DFT results

GGA-PBEsol run on ScInO3 [P63/mmc], Sn substituting for In, 1 in 6 finished: calculated width of the largest electronic gap close to EF = 2.083 eV, calculated HOMO-LUMO energy gap ΔEHL = 0.000 eV
PBE+D3(BJ) run on SnGeS2Se2 [Cm], sheet, 1 layer (remark: doubtful: the gap is so narrow that the bands may be inverted) finished: electron band mass = 0.31 mₑ
r²SCAN run on indium(I) iodide (InI) [Cmcm], 2D sheet, 3L finished: calculated Eg^dir = 1.786 eV
GGA-PBE run on TaWMo [I4mm] finished: DOS within ~0.4 eV of EF = 0.450 states/eV per atom
GGA-PBEsol run on LaTe3, neutral Te vacancy (4-fold site) in a sheet, 32-atom cell finished: work function φ = 5.43 eV
GGA-PBE run on bcc iron [Im3̄m], (111)-oriented surface, film thickness 5.7 Å finished: work function φ = 3.95 eV [measured: work function 4.81 eV (bcc, single crystal, (111) face, photoemission)]
HSE run on Sc2InN3 [P-3m1], (10-10) surface, 8.4 Å film finished: calculated energy gap = 0.79 eV
DFT-LDA run on TaMnGe₄ [C2/m] finished: mean atomic volume = 14.3 Å³ per atom
MACE-MPA-0 (machine-learned potential) run on Li₂TaNbO₆ [Amm2] finished: min. optical phonon freq. at Γ (imag. as negative) = 60.52 cm^-1
DFT-LDA run on Li₂ClF [P4/mmm], (110)-oriented surface, film thickness 21.2 Å finished: surface energy per unit area = -0.21 J/m^2
MACE-MPA-0 (machine-learned potential) run on MoCr2Si6 [C222] finished: mean atomic volume = 12.6 Å³ per atom
GGA-PBE run on MgSb₂ [P2₁/m], (001)-oriented surface, film thickness 8.4 Å finished: DOS within ~0.2 eV of EF = 0.386 states/eV per atom
GGA-PBEsol run on In₅N₂P₂As [I4̄m2], (100)-oriented surface, film thickness 5.9 Å finished: surface energy per unit area = 0.76 J/m^2
GGA-PBE run on Be₃ZnSTe₃ [R3m] finished: mean atomic volume = 22.0 Å³ per atom
GGA-PBE run on B1 hafnium mononitride, (001)-oriented surface, film thickness 6.8 Å finished: work function φ = 2.33 eV [measured: HfN (Fm-3m): work function 3.7 eV]
GGA-PBEsol run on Mg₂Sn₂As₃ [R3m], (112̄0)-oriented surface, film thickness 10.1 Å (remark: doubtful: it includes the strain energy of another functional's geometry) finished: surface energy per unit area = 0.48 J/m^2
GGA-PBEsol run on InGaAl₂Se₅S [Pm] finished: mean atomic volume = 25.3 Å³ per atom
DFT-LDA run on cubic perovskite cesium cadmium fluoride [Pm3̄m], Cd-site Al (Al_Cd), 1 of 7 replaced (remark: doubtful: it includes the strain energy of another functional's geometry) finished: energy of substitution = -4.01 eV
r²SCAN run on tantalum arsenide (TaAs) [I4₁md], (110)-oriented surface, film thickness 4.9 Å finished: calculated energy gap = 0.00 eV
GGA-PBEsol run on AuAlO2 [R-3m], (11-20) surface, 7.2 Å film finished: average nearest-neighbor distance = 1.894 angstrom, extent of the slab's atomic coordinates along the surface normal = 5.893 angstrom, shortest interatomic contact = 1.780 angstrom
GGA-PBEsol run on TiNbB2 [Amm2], Zr substituting for Nb, 1 in 7 (remark: doubtful: it relaxed to a cell whose proportions differ from the given one's by over 8%) finished: energy of substitution = 0.61 eV
SCAN run on Ta₂Mo₂CN₃ [P3m1] finished: DOS within ~0.4 eV of EF = 0.355 states/eV per atom
r2SCAN+rVV10 run on C₂Si [P3m1], (112̄0)-oriented surface, film thickness 4.4 Å finished: CBM depth below vacuum = 4.96 eV
optB88-vdW run on gold (Au) [Fm3̄m] finished: mean atomic volume = 18.0 Å³ per atom [measured: volume 16.88 Å³/atom (293 K, diffraction)]
DFT-LDA run on copper aluminum telluride (CuAlTe₂) [R3m], neutral Li interstitial (Liᵢ), relative to the pure elements, supercell of 28 atoms (remark: doubtful: it includes the strain energy of another functional's geometry) finished: formation enthalpy = -0.78 eV
BLYP+D3 run on Si2GeO6 [C2] finished: electron band mass = 0.56 mₑ
MS2 run on ordered Ge₀.₇₅Si₀.₂₅ [P6₃mc], Si-site Sb (Sb_Si), 1 of 8 replaced (remark: doubtful: it includes the strain energy of another functional's geometry) finished: energy of substitution = 0.83 eV
r²SCAN run on ordered WS₁.₅Se₀.₅ [Cm] (remark: doubtful: it includes the strain energy of another functional's geometry) finished: formation energy per atom = -0.84 eV/atom
GGA-PBE run on MnP-type nickel germanide, (010)-oriented surface, film thickness 5.2 Å finished: work function φ = 4.44 eV
PET-OMat-S (machine-learned potential) run on ordered GaP₀.₂₅As₀.₇₅ [R3m], neutral Ga self-interstitial (Gaᵢ), relative to the pure elements, supercell of 32 atoms finished: formation enthalpy = 2.55 eV
PET-MAD-S 1.6 (machine-learned potential) run on Mg₂SnSiN₄ [I4̄], (100)-oriented surface, film thickness 4.7 Å finished: surface energy per unit area = 1.75 J/m^2
GGA-PBEsol run on Cd₃MgZn₂O₆ [P31m], (101̄0)-oriented surface, film thickness 5.1 Å finished: E_vac − E_VBM = 5.99 eV